DFT results

We ran DFT-HSE06 on GaO3Sc in R3c and found that its calculated minimum vertical band gap is 5.709 eV.

We ran HSE06@PBE on ordered Ga0.5Al0.5N in P3m1 (under biaxial strain of +2% in the (0001) plane) and found that its calculated minimum vertical band gap is 3.672 eV.

When ordered InSe0.75S0.25 in P3m1 is calculated with PBEsol+D3(BJ), the calculated minimum vertical band gap is 0.450 eV.

When GaSbSe3 in Pnma is calculated with PBE+D3(BJ), the calculated minimum vertical band gap is 1.027 eV.

When ordered KCl0.5Br0.5 in R-3m is calculated with HSE06@PBE, the calculated minimum vertical band gap is 5.778 eV.

When Rb2NaAlF6 in Fm-3m (on the lattice of K2NaAlF6) is calculated with PBE0@PBE, the calculated minimum vertical band gap is 10.82 eV.

When CdPbSSe in R3m (biaxially strained by +2% in the (10-10) plane, cell otherwise fixed) is calculated with HSE06@PBE, the calculated minimum vertical band gap is 1.425 eV.

We ran HSEsol on rutile (O2Ti) and found that its calculated minimum vertical band gap is 3.279 eV. Measurements on O2Ti (P42/mnm) find a smallest direct gap of 3.2 eV (rutile).

When Sc2Ti2O7 in Fd-3m (on the lattice of Yb2Ti2O7) is calculated with PBE0, the calculated minimum vertical band gap is 4.718 eV.

When alpha-NaS in P-62m (-3% uniaxial strain along [1-100]) is calculated with HSE06@PBE, the calculated minimum vertical band gap is 2.652 eV.

When PbCl2 in Fm-3m (+1.5% uniaxial strain along [110]) is calculated with DFT-HSE06, the calculated minimum vertical band gap is 5.184 eV. As measured, unstrained PbCl2 (orthorhombic, Pnma) has a band gap of 4.88 eV (298 K).

We ran PBE+D3 on ordered Cd0.5Hg0.5Br2 in P-4m2 (biaxially strained by +1.5% in the (001) plane, cell otherwise fixed) and found that its calculated minimum vertical band gap is 1.747 eV.

We ran HSE06@PBE on HfO5W in I4mm and found that its calculated minimum vertical band gap is 3.262 eV.

When wurtzite GaP in P63mc (+3% biaxial strain in the (0001) plane) is calculated with HSE06@PBE, the calculated minimum vertical band gap is 1.443 eV. When GaP (wurtzite, P63mc) is measured, the band gap is 2.13 eV (nanostructure, 4 K).

When MgZnSn2O6 in R3 (-1% biaxial strain in the (0001) plane) is calculated with DFT-PBE, the calculated minimum vertical band gap is 2.027 eV.

We ran HSE06@PBE on anti-K2NiF4-type Ba4Bi2O and found that its calculated minimum vertical band gap is 1.059 eV.

When Ba2In2O5 in Ima2 is calculated with DFT-PBE, the calculated minimum vertical band gap is 1.081 eV. Measurements on it find an optical gap of 2.94 eV (at an unstated temperature, by diffuse reflectance spectroscopy, on a polycrystal).

When Y2ScIn3N6 in C2 (+2.4% uniaxial strain along [001]) is calculated with DFT-PBEsol, the calculated minimum vertical band gap is 1.268 eV.

We ran HSE06@PBE on Hf3ZrO8 in Pmm2 (-0.8% biaxial strain in the (100) plane) and found that its calculated minimum vertical band gap is 6.482 eV.

We ran DFT-PBEsol on a sheet of InGaS2 and found that its calculated minimum vertical band gap is 2.151 eV.

We ran DFT-PBEsol on γ-N4Si3 (under biaxial strain of -0.75% in the (001) plane) and found that its calculated minimum vertical band gap is 3.278 eV. In experiments on unstrained N4Si3 (cubic spinel, Fd-3m), the band gap is 4.8 eV (powder, soft X-ray absorption and emission spectroscopy).

When ordered K3Ta0.5Nb0.5Se8 in C2 (biaxially strained by +2% in the (001) plane, cell otherwise fixed) is calculated with HSE06@PBE, the calculated minimum vertical band gap is 1.835 eV.

We ran DFT-HSE06 on CuAu-ordered Ga2PAs in P-4m2 and found that its calculated minimum vertical band gap is 2.009 eV. Measurements on GaP0.5As0.5 (alloy, F-43m) find a smallest direct gap of 2.04 eV (polycrystal, 1e+17 carriers per cm³, 300 K, electroreflectance).

When PbSi9 in I-4 is calculated with GW (G₀W₀@PBEsol), the calculated minimum vertical band gap is 1.463 eV.